First-principles data

According to DFT-PBE, a sheet of BSb has a calculated direct gap Eg,dir of 0.324 eV. According to SCAN, Cu1 Sb1 Sr1 in P63/mmc, no. 194 (biaxially strained by +3% in the (0001) plane) (remark: doubtful: the gap is so narrow that the bands may be crossed or inverted) has a calculated direct gap Eg,dir of 0.386 eV. According to DFT-HSE06, Ca2SnZrO6 in Fm-3m has a calculated direct gap Eg,dir of 5.416 eV. As measured, NaBiS2 (alloy, Fm-3m) has a band gap of 1.4 eV (nanostructure, optical absorption). At the GLLB-SC level, NaBiS2 in I41/amd (-1.2% uniaxial strain along [100]) shows a calculated direct gap Eg,dir of 1.526 eV. At the B3LYP level, Cd1 Se4 Y2 in P3m1, no. 156 (0.5 GPa) shows a calculated direct gap Eg,dir of 1.651 eV. In experiments on unstrained AlSb (F-43m), the smallest direct gap is 2.22 eV (300 K). According to HSE06@PBE, wurtzite aluminum antimonide in P63mc, no. 186 (biaxially strained by -1.2% in the (11-20) plane) has a calculated direct gap Eg,dir of 1.393 eV. According to HSE06@PBE, α-quartz BeF2 in P3121 (-0.75% biaxial strain in the (0001) plane) has a calculated direct gap Eg,dir of 10.90 eV. Experimentally, AlN (F-43m) has a smallest direct gap of 5.93 eV (film, spectroscopic ellipsometry). At the DFT-PBEsol level, AlN (aluminum nitride) in F-43m, no. 216 ([001] axis strained uniaxially by -2%) shows a calculated direct gap Eg,dir of 3.897 eV. At the LDA (VWN) level, a sheet of SnSe (remark: doubtful: the k-points may have missed a band edge, or a crossing of bands) shows a calculated direct gap Eg,dir of 0.685 eV. At the GW (G₀W₀@LDA) level, Ge1 Si1 in Pmma, no. 51 shows a calculated direct gap Eg,dir of 1.037 eV. According to HSE06@PBE, Ba2 Hf4 O12 Pb1 Sr1 in I4/mmm, no. 139 (-2.4% axial strain along [100] at fixed cross-section) has a calculated direct gap Eg,dir of 5.500 eV. At the DFT-PBE level, In1 N6 Sc5 in Cmmm, no. 65 (biaxially strained by +2% in the (100) plane, cell otherwise fixed) shows a calculated direct gap Eg,dir of 0.548 eV. At the DFT-PBEsol level, novgorodovaite (CaCH2O3Cl) (biaxially strained by -0.5% in the (001) plane) shows a calculated direct gap Eg,dir of 3.594 eV. At the AM05 level, TiSiO4 (titanium orthosilicate) in P-6m2, no. 187 ([11-20] axis strained uniaxially by +1%) shows a calculated direct gap Eg,dir of 3.855 eV. At the PBE0@PBE level, tetragonal γ-lithium aluminate (biaxially strained by -1.6% in the (001) plane) shows a calculated direct gap Eg,dir of 7.309 eV. At the DFT-HSE06 level, H1 O1 Sc1 in Fddd, no. 70 (using the InOH cell parameters) shows a calculated direct gap Eg,dir of 3.420 eV.